First-principles data

* fcc lanthanum trihydride: PET-OMat-S (machine-learned potential) volume 10.8 Å³/atom
* RuNiGe2 (P4/mmm, No. 123): PET-OMat-S (machine-learned potential) volume 13.5 Å³/atom
* VW2MoC4 (Pmm2, No. 25): DFT (PBEsol) volume 10.0 Å³/atom
* SrSi (Cmcm): revTPSS volume 27.4 Å³/atom; vs measured: volume 27.64 Å³/atom (diffraction)
* bcc sodium: PET-OMAD-S (machine-learned potential) volume 36.2 Å³/atom; vs measured: volume 39.49 Å³/atom (293 K, diffraction)
* Al2AsP (P-4m2, No. 115): DFT (LDA) volume 21.2 Å³/atom
* chalcopyrite CuInS2 (I-42d): AM05 volume 21.2 Å³/atom; vs measured: volume 21.22 Å³/atom (diffraction)
* TaV3 (Fm-3m): DFT (PBEsol) volume 14.2 Å³/atom
* wurtzite aluminum nitride (P63mc, No. 186), +2% biaxial strain in the (0001) plane: DFT (LDA) volume 10.5 Å³/atom; vs measured: unstrained AlN (P63mc): volume 10.43 Å³/atom (diffraction)
* rock-salt rubidium fluoride (Fm-3m, No. 225): DFT (LDA) volume 20.7 Å³/atom; vs measured: volume 22.43 Å³/atom (diffraction)
* Hf2TaC3 (P-3m1, No. 164): DFT (r2SCAN) volume 12.0 Å³/atom
* rock-salt LiCl (Fm-3m): PBE+D4 volume 16.6 Å³/atom; vs measured: volume 17.00 Å³/atom (diffraction)
* Sr2PbO3 (Immm, No. 71): DFT (PBEsol) volume 17.3 Å³/atom
* Ga2AlPSb2 (I-4m2, No. 119): PET-OMat-S (machine-learned potential) volume 26.9 Å³/atom
* hexagonal rhenium diboride, -1% uniaxial strain along [0001]: DFT (PBE) volume 9.1 Å³/atom; vs measured: unstrained ReB2 (P63/mmc): volume 9.08 Å³/atom (diffraction)
* VCr3 (Fm-3m): AM05 volume 11.4 Å³/atom
* Li2Sn (P63/mmc, No. 194): PET-OMAD-S (machine-learned potential) volume 18.3 Å³/atom
* α-nickel(II) sulfide (P63/mmc, No. 194): DFT (PBE) volume 13.4 Å³/atom; vs measured: volume 13.60 Å³/atom (diffraction)
* Ruddlesden-Popper barium orthostannate, at 1.5 GPa: rigid-ion Morse (force field) volume 16.1 Å³/atom; vs measured: Ba2SnO4 (I4/mmm) at ambient pressure: volume 16.17 Å³/atom (diffraction)
* hcp yttrium (P63/mmc, No. 194): PET-MAD-S 1.6 (machine-learned potential) volume 33.6 Å³/atom; vs measured: volume 33.79 Å³/atom (diffraction)
* lanthanum oxychloride (LaOCl) (P4/nmm, No. 129), at 1.5 GPa: PBEsol+D3 volume 18.4 Å³/atom; vs measured: LaOCl (P4/nmm) at ambient pressure: volume 19.46 Å³/atom (diffraction)
* cubic perovskite cesium calcium fluoride (Pm-3m, No. 221), at 6 GPa: DFT (PBEsol) volume 16.6 Å³/atom
* CaC2-I (I4/mmm), -1.5% uniaxial strain along [110]: PET-OMat-S (machine-learned potential) volume 15.9 Å³/atom; vs measured: unstrained CaC2 (P-1): volume 16.32 Å³/atom (diffraction)
* wurtzite GaN (P63mc), at 12 GPa: GFN1-xTB (tight binding) volume 11.7 Å³/atom; vs measured: GaN (P63mc) at ambient pressure: volume 11.52 Å³/atom (diffraction)